Calculated properties

SrPbAlNbO6 (P42/mmc) by r2SCAN meta-GGA -> energy of formation -2.82 eV per atom
KNbSeBr$_{4}$ (C2) by r²SCAN+rVV10 -> energy of formation -1.24 eV per atom
RbSnSb (P6$_{3}$mc) by r2SCAN meta-GGA -> energy of formation -0.43 eV per atom
La3Ir2HgC2 (Pmmm) by r²SCAN+rVV10 -> energy of formation -0.61 eV per atom
Pd$_{2}$PtCdTl$_{2}$ (Cmmm) by r2SCAN meta-GGA -> energy of formation -0.26 eV per atom
Ba$_{2}$Au$_{2}$Tl (P4/mbm) by r2SCAN meta-GGA -> energy of formation -0.70 eV per atom
Zn2TiO4 (Imma) by r2SCAN meta-GGA -> energy of formation -2.34 eV per atom [measured: Zn2TiO4 (alloy, Fd-3m): formation enthalpy = -1652 kJ/mol (298.15 K, critical compilation of thermochemical measurements)]
Sn$_{12}$As$_{2}$P$_{7}$ (P-3m1) by r2SCAN meta-GGA -> energy of formation 0.00 eV per atom
LiBe2AlC2 (R3m) by r2SCAN meta-GGA -> energy of formation -0.12 eV per atom
NaZnP (P4/nmm) by r2SCAN meta-GGA -> energy of formation -0.53 eV per atom
Zr$_{6}$Ti$_{4}$Sb$_{7}$ (P-31m) by r2SCAN meta-GGA -> energy of formation -0.72 eV per atom
Ba$_{2}$RhH$_{6}$ (Fm-3m) by r2SCAN meta-GGA -> energy of formation -0.65 eV per atom
Cd3SiO5 (P-43m) by r2SCAN meta-GGA -> energy of formation -1.80 eV per atom
TlCN (R3m) by r2SCAN meta-GGA -> energy of formation 0.37 eV per atom
HfBiH (P4/nmm) by rev-vdW-DF2 -> energy of formation -0.31 eV per atom
SrPd$_{3}$In$_{2}$ (P6mm) by r2SCAN meta-GGA -> energy of formation -0.72 eV per atom
Ta$_{3}$Si$_{2}$N$_{6}$ (P-3m1) by r²SCAN+rVV10 -> energy of formation -1.23 eV per atom
Na2NbVN4 (P4mm) by r2SCAN meta-GGA -> energy of formation -0.90 eV per atom
YTi2Ga4 (I4/mmm) by r²SCAN+rVV10 -> energy of formation -0.62 eV per atom
Ta$_{2}$BSe$_{2}$ (R-3m) by r²SCAN+D4 -> energy of formation -0.92 eV per atom
LiLuTl$_{2}$ (P4/mmm) by r2SCAN meta-GGA -> energy of formation -0.33 eV per atom
LaRuBr (P-3m1) by r²SCAN+rVV10 -> energy of formation -1.10 eV per atom
LaCuAsI (P-3m1) by r2SCAN meta-GGA -> energy of formation -1.19 eV per atom
AgBiBr4 (Imma) by r²SCAN+rVV10 -> energy of formation -0.67 eV per atom
Rb$_{2}$KSiS$_{3}$Cl (Cm) by DFT-LDA -> energy of formation -1.32 eV per atom
Rh$_{2}$IrSn$_{3}$ (Amm2) by r2SCAN meta-GGA -> energy of formation -0.41 eV per atom
YbAg$_{4}$ (I4/m) by DFT (PBE) -> energy of formation -0.18 eV per atom
Pr$_{2}$PtSi$_{3}$ (P6/mmm) by r²SCAN+rVV10 -> energy of formation -1.08 eV per atom
Ti$_{2}$O$_{3}$S (C2) by DFT (PBEsol) -> energy of formation -2.65 eV per atom
Ca2NiH6 (I4/mmm) by r2SCAN meta-GGA -> energy of formation -0.55 eV per atom
ordered InTe$_{0.5}$S$_{0.5}$ (R-3m) by r2SCAN meta-GGA -> energy of formation -0.43 eV per atom
Pd2TbP2 (No. 164) by r2SCAN meta-GGA -> energy of formation -1.01 eV per atom